According to PET-OMat-S+D3(BJ) (machine-learned potential), ordered SnS1.75Se0.25 [Cm, no. 8] (-2% uniaxial strain along [001]) has an energy difference ΔE with respect to the unstrained lattice of 3.268 meV/atom and an applied uniaxial stress (σ > 0 for tension) of -2.239 GPa.

According to r2SCAN+rVV10, SiBr4 [P2_1/c, no. 14] has a directional harmonic mean hole mass ⟨1/mh*⟩⁻¹ of 2.499 m_0.

At the LDA level, ilmenite-type LiNbO3 [R-3, no. 148] shows a V/N of 10.6 A^3/atom. Experimentally, it has a volume of 11.26 Å³/atom (diffraction).

At the PBEsol level, a sheet of GaTe shows an average nearest-neighbor distance of 2.548 angstrom, a geometric thickness (center to center of the outermost atoms) of 4.960 angstrom, an a of 4.067 angstrom and a mean distance between the tellurium site and the 3 closest atoms of 2.668 angstrom.

At the PBEsol level, Mo3CrN4 [P-6m2] (-1.6% biaxial strain in the (0001) plane) shows a strain along the (0001) plane normal of 0.835 %.

At the PBE level, the hafnium niobium nitride Hf5Nb3N8 [P2/m, no. 10] (-0.5% uniaxial strain along [100]) shows a distance from nitrogen to the furthest atom in its first coordination sphere of 2.356 angstrom and an average transverse strain of 0.143 %.

At the PBE level, the platinum palladium silicide PtPdSi [P-43m, no. 215] shows a mass per unit volume of 11.60 g/cm3, an average nearest-neighbor distance of 2.480 angstrom and an a of 5.736 angstrom.

At the GW (G0W0@LDA) level, rock-salt CsBr shows a calculated VBM–CBM gap of 6.66 eV. Measurements on CsBr (Pm-3m) find a band gap of 7.3 eV.

At the PBEsol level, Hf2CN [P-3m1] shows a V/N of 11.9 A^3/atom.

At the PBE level, KLaZr2O6 [Amm2] shows an a of 8.380 angstrom, a b-axis lattice constant of 5.855 angstrom, a unit-cell parameter c of 5.915 angstrom, a mass per unit volume of 5.223 g/cm3 and an average nearest-neighbor distance of 2.195 angstrom.

According to PBE+D3(BJ), the cadmium zinc aluminum oxide CdZnAl4O8 [Cm, no. 8] has a calculated VBM–CBM gap of 2.06 eV.

At the PET-OMat-S (machine-learned potential) level, the yttrium scandium aluminum nitride Y3Sc2Al2N7 [R3m, no. 160] (-1.5% biaxial strain in the (0001) plane) shows an energy difference ΔE with respect to the unstrained lattice of 7.275 meV/atom and an average in-plane stress (tensile positive) of -6.645 GPa.

According to PBE, MnPdCo2 [P4mm] has an a of 2.789 angstrom, a unit-cell parameter c of 13.10 angstrom, a mass per unit volume of 9.105 g/cm3, an average nearest-neighbor distance of 2.518 angstrom, a shortest Co–X distance (X in the first shell) of 2.412 angstrom and a distance from cobalt to the furthest atom in its first coordination sphere of 2.925 angstrom.

At the r²SCAN level, the zirconium tungsten carbide ZrW3C4 [R-3m, no. 166] (remark: without LO-TO splitting) shows a top zone-centre optical mode of 674 cm⁻¹.

At the PET-OMAD-S (machine-learned potential) level, face-centered cubic Ag shows a V/N of 16.6 A^3/atom. Experimentally, it has a volume of 16.87 Å³/atom (diffraction).

According to optB88-vdW, the zirconium molybdenum phosphide ZrMoP [P-62m, no. 189] (+0.8% biaxial strain in the (0001) plane) (remark: doubtful: it includes the strain energy of another functional's geometry) has an energy difference ΔE with respect to the unstrained lattice of -7.294 meV/atom.

According to PBE, the neodymium iridium oxide Nd2Ir2O7 [Fd-3m, no. 227] (+3% biaxial strain in the (001) plane) has a mass per unit volume of 8.975 g/cm3, an average nearest-neighbor distance of 2.110 angstrom, a shortest Nd–X distance (X in the first shell) of 2.278 angstrom, a distance from neodymium to the furthest atom in its first coordination sphere of 2.577 angstrom and a strain along the (001) plane normal of -2.925 %.

At the r2SCAN+D3(BJ)-ATM level, VNbS2Se2 [P3m1, no. 156] shows a net spin moment of 0.15 μB/atom.

According to PBE, ordered Na0.25Rb0.75H [Pmmm, no. 47] (Pmm2 order) has an E − E(Pmmm ordering) of 0.000 meV/atom.

At the PBEsol level, fluorite-type SnO2 [Fm-3m, no. 225] shows a mass per unit volume of 7.592 g/cm3, an average nearest-neighbor distance of 2.204 angstrom, an a of 5.090 angstrom and a mean distance between the tin site and the 8 closest atoms of 2.204 angstrom. In the lab, SnO2 (tetragonal, P42/mnm) shows a density of 7 g/cm³.

At the SevenNet-l3i5 (machine-learned potential) level, GdAgOSe [I41md] shows an E_form of -1.47 eV/atom.

According to r²SCAN, the Hf-Ga-Sn compound Hf5GaSn3 [P6_3/mcm, no. 193] (-1% uniaxial strain along [1-100]) has a calculated VBM–CBM gap of 0.00 eV.

At the Tersoff (force field) level, β-quartz SiO2 (-4.5% uniaxial strain along [1-100], other dimensions held) shows an energy difference ΔE with respect to the unstrained lattice of 13.63 meV/atom and an applied uniaxial stress (σ > 0 for tension) of -6.744 GPa.

According to SevenNet-l3i5+D3(BJ) (machine-learned potential), wurtzite InN [P63mc] (+0.5% biaxial strain in the (11-20) plane) has an energy difference ΔE with respect to the unstrained lattice of 0.511 meV/atom and an average in-plane stress (tensile positive) of 1.035 GPa.